formula, space group, system, method, remark, result, expt.
Sn6CuAu3Pd2 (10-10), "P-3m1, No. 164", 10.9 Å film, r2SCAN+SOC, -, density of states within about 0.2 eV of the Fermi energy 0.470 states/eV per atom, -
Ga8Pd4Y, "C2/m, No. 12", -, PBEsol, -, density of states within about 0.4 eV of the Fermi energy 0.322 states/eV per atom, -
IrMgRbCl6 (11-20), "P312, No. 149", 12.5 Å film, TASK, -, ionization potential (IP) 6.46 eV, -
AgPd3 (111), "Pm-3m, No. 221", 6.8 Å film, r2SCAN, -, mean nearest-neighbor separation 2.771 angstrom; distance between the top and bottom atomic planes of the slab 4.732 angstrom; shortest nearest-neighbor distance 2.765 angstrom, -
WTaCN (11-20), "P-6m2, No. 187", 7.3 Å film, PET-OMAD-S (machine-learned potential), -, surface energy 3.19 J m⁻², -
AlPt2MgCa, "I-4m2, No. 119", -, PBEsol, -, V/N 19.2 A^3/atom, -
Nb3Ta3S8, "Pm, No. 6", -, LDA, -, density of states within about 0.4 eV of the Fermi energy 0.430 states/eV per atom, -
CuNiY, "Pmma, No. 51", "neutral V(Ni) defect, 24-atom cell, from the pure elements", r2SCAN, -, E_form 0.91 eV, -
Co6GaAl5, Cmmm, -, r2SCAN+rVV10, -, density of states within about 0.4 eV of the Fermi energy 0.467 states/eV per atom, -
In4Ga2As5Sb, P1, "neutral As vacancy (site 1 of 5), 24-atom cell, from the pure elements", PBEsol, -, E_form 2.23 eV, -
RuFeBa3O8, "R3m, No. 160", -, PBEsol, doubtful: the cell and its end members may not have kept one structure, ΔE_mix vs. R-3m Ba3Fe2O8 and R-3m Ba3Ru2O8 -5.506 meV per atom, -
Cd6HgS5Se2, R3m, "neutral S vacancy (site 5 of 5), 42-atom cell", HSE06, -, theoretical widest gap in the density of states around E_F 1.269 eV; theoretical E_gap (HOMO-LUMO) 1.269 eV, -
LaSiO3F, "P-62m, No. 189", -, r2SCAN, -, V/N 13.8 A^3/atom, LaSiO3F (P-62c): volume = 13.15 Å³/atom (diffraction)
IrTa, "Pmma, No. 51", "Pb(Ir) defect (site 2 of 2), 1 in 12", OFR2, doubtful: it includes the strain energy of another functional's geometry, substitution energy E_sub 2.95 eV, -
Cd3Mg2SSe4, "Imm2, No. 44", "As(Se) defect (next to 1 Cd and 3 Mg), 1 in 12", r2SCAN, -, theoretical widest gap in the density of states around E_F 0.980 eV; theoretical E_gap (HOMO-LUMO) 0.478 eV, -
Cd2AgCe (110), "Fm-3m, No. 225", 5.0 Å film, PBEsol, -, surface energy 0.87 J m⁻², -
NiBiF5, C2/c, -, PBEsol+DMFT, not the ground state, maximum dynamically screened moment of a d shell in the paramagnetic state 1.931 μB; max. instantaneous d moment 1.948 μB, -
AuNi5Se8, I-4m2, -, rev-vdW-DF2, -, density of states within about 0.4 eV of the Fermi energy 0.628 states/eV per atom, -
SnHfS2, "R-3m, No. 166", -, r2SCAN, -, lattice constant a 3.539 angstrom; c 26.31 angstrom; theoretical density 6.305 g/cc; mean nearest-neighbor separation 2.624 angstrom; shortest nearest-neighbor distance 2.541 angstrom, -
PtLi2H6 (111), "Fm-3m, No. 225", 15.3 Å film, WC, -, theoretical E_gap 3.17 eV, -
CdCl2, "R-3m, No. 166", "2D slab, 5 layers", r2SCAN, -, E_vac − E_CBM 4.05 eV, -
Ti2Ru3RhAl2, Pmm2, -, r2SCAN, -, density of states within about 0.4 eV of the Fermi energy 0.332 states/eV per atom, -
InZnSr4, -, "thin (110)-oriented layer, about 8 Å thick, with Ga for the outermost In", HSE06, -, density of states within about 0.2 eV of the Fermi energy 0.740 states/eV per atom, -
Ca2PtSi, R3m, -, r2SCAN, -, density of states within about 0.4 eV of the Fermi energy 0.618 states/eV per atom, -